Simulation summary

According to DFT-HSE06, Cd₃Zn₂S₄Se [R3m, rhombohedral] (-0.5% uniaxial strain along [11-20]) has a calculated minimum vertical band gap of 1.712 eV, a strain energy E_s of 0.112 meV/atom and a uniaxial stress (tension positive) of -0.304 GPa.
At the DFT-HSE06 level, rock-salt CaO [Fm-3m] (+3% shear strain between [110] and [001]) shows a calculated minimum vertical band gap of 5.625 eV. Measurements on unstrained CaO (NaCl type, Fm-3m) find a smallest direct gap of 6.88 eV (single crystal, 2 K, direct gap at X point).
At the DFT-HSE06 level, Ga₄N₃P [Pm, monoclinic] shows a calculated minimum vertical band gap of 0.484 eV.
At the DD-r2SCANH level, LiInSeS [I2₁2₁2₁, orthorhombic] shows a calculated minimum vertical band gap of 3.541 eV.
According to PBEsol+D3(BJ)+SOC, AgCuAl₂Se₄ [I-4, tetragonal] has a calculated minimum vertical band gap of 0.868 eV.
At the DFT-r2SCAN level, ZnAlAsS [R3m, rhombohedral] (+3% biaxial strain in the (10-10) plane, other dimensions held) shows a calculated minimum vertical band gap of 1.464 eV.
At the DFT-HSE06 level, MgGa₂O₄ (magnesium gallate) [Cmcm, orthorhombic] shows a calculated minimum vertical band gap of 4.867 eV.
According to DFT-r2SCAN, Cd₅Se₃Te₂ [Imm2, orthorhombic] (-1.6% biaxial strain in the (010) plane) has a calculated minimum vertical band gap of 0.881 eV. In experiments on CdSe0.6Te0.4 (hexagonal, P63mc), the band gap is 1.55 eV (film, optical absorption).
At the HISS level, Cd4SeTe3 [P-4m2] shows a calculated minimum vertical band gap of 1.742 eV.
At the DD-PBE0 level, Mg₂OS [Pmmn, orthorhombic] shows a calculated minimum vertical band gap of 4.884 eV.
According to vdW-DF3-opt1, CsRbTeF₆ [P3, trigonal] (-1% biaxial strain in the (0001) plane) (remark: doubtful: it relaxed to a cell whose proportions differ from the given one's by over 8%) has a calculated minimum vertical band gap of 4.018 eV.
At the DFT-HSE06 level, Ge2N2O [Imm2] shows a calculated minimum vertical band gap of 4.635 eV.
According to HSE06+D3, SO₂ (sulphur dioxide) [Pmc2₁, orthorhombic] has a calculated minimum vertical band gap of 6.345 eV.
At the DFT-PBEsol level, ScGaAl2N4 [P4mm] (at 4 GPa) shows a calculated minimum vertical band gap of 0.609 eV.
At the DFT-HSE06 level, InGa₃N₄ [R3m, rhombohedral] shows a calculated minimum vertical band gap of 1.746 eV. Experiment gives InGa3N4 (alloy, P63mc) a band gap of 2.55 eV (film, 105 nm, 295 K, optical transmission).
According to DFT-PBEsol, AlP (aluminum phosphide) [P4₂/mnm, tetragonal] (+1.5% biaxial strain in the (100) plane) has a calculated minimum vertical band gap of 1.480 eV. In the lab, unstrained AlP (F-43m) shows a smallest direct gap of 3.6 eV (298 K, at zone centre).